Calculated properties

| compound | symmetry | case | method | remark | result | measured |
|---|---|---|---|---|---|---|
| BiSbTe5 | Cm, monoclinic | - | GW (G0W0@PBEsol) | - | calculated smallest direct gap 0.685 eV | - |
| α-AgGaO2 | - | +1% uniaxial strain parallel to [11-20] | HSE | - | lowest optical phonon at the zone centre (negative if imaginary) 81.61 cm⁻¹ | - |
| InAlSb2 | P3m1 | - | sX-LDA | - | calculated band gap 0.89 eV | - |
| Mg5PdSn | P4/mmm, tetragonal | - | GGA-PBEsol | - | bulk modulus 54 GPa | - |
| LiHgBr3 | C2/m, monoclinic | (001) in-plane biaxial strain of -1% | CHGNet 0.3.0+D3(BJ) (machine-learned potential) | without LO-TO splitting | highest zone-center phonon frequency 237 cm⁻¹ | - |
| AuMg3Zn2 | Amm2, orthorhombic | - | vdW-DF3-opt2 | - | volume 17.2 Å³ per atom | - |
| Pd2CuIn | I4/mmm, tetragonal | - | r²SCAN | - | volume 15.2 Å³ per atom | - |
| Ba4SeTe3 | Pmmm, orthorhombic | (001) in-plane biaxial strain of -0.8% | r2SCAN+D4 | - | lowest optical phonon at the zone centre (negative if imaginary) 42.59 cm⁻¹; mean electronic relative permittivity 5.258; long-wavelength refractive index (mean over directions) 2.293 | - |
| Mg2PbSnS4 | Pmm2, orthorhombic | - | GGA-PBEsol | - | mean electron effective mass 0.25 electron masses | - |
| Sn2Ge2STe3 | R3m | +1.5% biaxial strain in the (0001) plane | LDA | - | energy relative to the unstrained cell 3.342 meV/atom; mean in-plane stress, positive in tension 1.330 GPa | - |
| GaAl2N3 | P6_3mc, hexagonal | 12 GPa | HSE06+BSE | - | refractive index at 589 nm with excitons 2.227 | GaAl2N3 (alloy, P63mc): refractive index = 2.211 (film, along c, prism coupling at 632.8 nm) |
| CdHgTe2 | Pmn2_1, orthorhombic | - | PET-OMat-S (machine-learned potential) | - | mean lattice thermal conductivity at 300 K 1.431 W/(m K); mean lattice thermal conductivity at 300 K with a single isotope of each element 1.435 W/(m K) | - |